Computed values

2H-InAs by PBE0 → calculated smallest direct gap 1.073 eV; vs experiment: InAs (wurtzite, P63mc): band gap = 0.48 eV (nanostructure, 10 K, polarized photocurrent spectroscopy)
Mn3Pt3SbP2 (P-6) by DFT-PBEsol → density of states within about 0.2 eV of the Fermi level 0.497 states/eV per atom, spin polarisation near the Fermi level 3.13 %, largest spin moment on one atom 3.589 μB
Rb2NaCo3F12 (rubidium sodium cobalt fluoride) (C2/m, No. 12) by PBE+U → net magnetic moment 0.22 μB/atom
SnBa2GeSe4, two-dimensional (2D) nanosheet by HSE06@PBE → calculated band gap 0.66 eV
Sr3O2Se (P-3m1) by DFT-PBEsol → formation energy -2.44 eV/atom
NiSi2 (Fm-3m) by DFT-PBE → density of states within about 0.2 eV of the Fermi level 0.303 states/eV per atom, mean Fermi velocity 6.805 10⁵ m/s
face-centered cubic Mg by MEAM (force field) → volume 23.2 Å³/atom; vs experiment: Mg (P63/mmc): volume = 23.79 Å³/atom (diffraction)
LiTiWO5 (lithium titanium tungsten oxide) (Amm2, No. 38), [001] axis strained uniaxially by +1.5% by DFT-PBE (remark: doubtful) → density of states within about 0.4 eV of the Fermi level 0.295 states/eV per atom